Computed values

Formula & Symmetry & Theory & Volume [Å³ per atom] & lab value \\
\hline
tetragonal Th3Ge2 & P4/mbm & r2SCAN & 26.6 & volume = 26.51 Å³/atom (diffraction) \\
CeHICl & P63mc & r²SCAN+rVV10 & 25.4 & - \\
hexagonal ScPd2Zn3 & P6/mmm & r2SCAN & 16.0 & - \\
Rb4CaCd3Cl12 & Im-3m & r²SCAN+rVV10 & 28.3 & - \\
LuZn2 & Imma & r2SCAN & 18.5 & - \\
Sr2MgSe3 & Pnma & r²SCAN+rVV10 & 27.4 & - \\
triclinic Pd8BiSb2 & P-1 & r2SCAN & 17.4 & - \\
Cs2Ag2UTe4 & C2/m & r²SCAN+rVV10 & 34.8 & - \\
orthorhombic FeNi2Rh3 & Cmmm & r2SCAN & 12.7 & - \\
orthorhombic Ag2ZnGa2 & Cmc2_1 & r2SCAN & 17.0 & - \\
tetragonal Ti4WIr3 & P4/mmm & r2SCAN & 15.1 & - \\
cubic ScCoNiGa & F-43m & r2SCAN & 13.5 & - \\
orthorhombic Nb4AuIn & Cmmm & r2SCAN & 18.4 & - \\
triclinic Li4CrVTe2O12 & P1 & r2SCAN & 9.7 & - \\
monoclinic SiP & C2/m & r²SCAN+rVV10 & 20.7 & SiP (Cmc21): volume = 20.64 Å³/atom (293 K, diffraction) \\
monoclinic Li2Ag2MgCl6 & C2/m & r2SCAN & 20.6 & - \\
tetragonal BaZn3Al4 & P4/mmm & r2SCAN & 20.2 & - \\
cubic CsNa3Pa4O12 & Im-3 & r2SCAN & 15.3 & - \\
hexagonal Zr2Co3Al & P6_3/mmc & r2SCAN & 14.5 & - \\
Y2Ir4ZnSi3 & P-4m2 & r2SCAN & 16.8 & - \\
monoclinic BaSrLuBiO6 & Pc & r2SCAN & 15.0 & - \\
cubic Y4Sn3 & I-43d & r2SCAN & 28.7 & - \\
Ba2SmCu3O7 & Pmmm & r2SCAN & 13.4 & volume = 13.57 Å³/atom (diffraction) \\
triclinic Cu3AuF8 & P-1 & r2SCAN & 13.4 & - \\